{"formula": "ordered In0.8Al0.2P", "sg": "R3m", "case": "+2.4% biaxial strain in the (10-10) plane", "xc": "PET-OMat-S (machine-learned potential)", "atomic volume [Å3/atom]": 26.1}
{"formula": "rubidium magnesium lanthanum arsenide (RbMg4LaAs4)", "sg": "P2/m", "xc": "MACE-MPA-0 (machine-learned potential)", "atomic volume [Å3/atom]": 26.1}
{"formula": "ZrSi4C4Sn", "sg": "Imm2", "xc": "MACE-MPA-0 (machine-learned potential)", "atomic volume [Å3/atom]": 13.2}
{"formula": "Rb6OBr4", "sg": "R-3c", "experiment": "volume = 36.95 Å³/atom (diffraction)", "xc": "GGA-PBE", "atomic volume [Å3/atom]": 39.3}
{"formula": "wurtzite ZnS", "sg": "P63mc", "case": "started as wurtzite", "experiment": "volume = 19.81 Å³/atom (diffraction)", "xc": "PBE+D3(BJ)", "atomic volume [Å3/atom]": 19.9}
{"formula": "BaGeO3", "sg": "R32", "xc": "r2SCAN+rVV10", "atomic volume [Å3/atom]": 13.9}
{"formula": "ordered Hf0.125Ti0.875Si0.875Ge0.125", "sg": "Pm", "case": "+1.5% biaxial strain in the (001) plane", "xc": "PET-OMat-S (machine-learned potential)", "atomic volume [Å3/atom]": 15.7}
{"formula": "B1 ZrN", "experiment": "volume = 11.99 Å³/atom (diffraction)", "xc": "rVV10", "atomic volume [Å3/atom]": 12.4}
{"formula": "ordered Si0.5Ge0.5O2", "sg": "P21", "case": "-3% biaxial strain in the (001) plane", "xc": "GGA-PBE", "atomic volume [Å3/atom]": 15.4}
{"formula": "Li2Fe2F7", "sg": "Imm2", "xc": "PBE+U", "atomic volume [Å3/atom]": 12.9}
{"formula": "C40 CrSi2", "case": "at 4.5 GPa", "experiment": "CrSi2 (P6422) at ambient pressure: volume = 12.02 Å³/atom (diffraction)", "xc": "optB88-vdW", "atomic volume [Å3/atom]": 11.7}
{"formula": "monoclinic ZrO2", "sg": "P21/c", "experiment": "volume = 11.88 Å³/atom (diffraction)", "xc": "SevenNet-0 (machine-learned potential)", "atomic volume [Å3/atom]": 12.2}
{"formula": "vanadium sulfide (V2S5)", "sg": "I4/mmm", "xc": "GGA-PBEsol", "atomic volume [Å3/atom]": 28.3}
{"formula": "PbSn2SSe2", "sg": "P-3m1", "xc": "optB86b-vdW", "atomic volume [Å3/atom]": 26.8}
{"formula": "indium nitride (InN)", "case": "-2.4% biaxial strain in the (11-20) plane", "experiment": "unstrained InN (P63mc): volume = 15.39 Å³/atom (diffraction)", "xc": "MACE-MPA-0 (machine-learned potential)", "atomic volume [Å3/atom]": 15.7}
{"formula": "rock-salt CaSe", "sg": "Fm-3m", "xc": "DFT-LDA", "atomic volume [Å3/atom]": 24.3}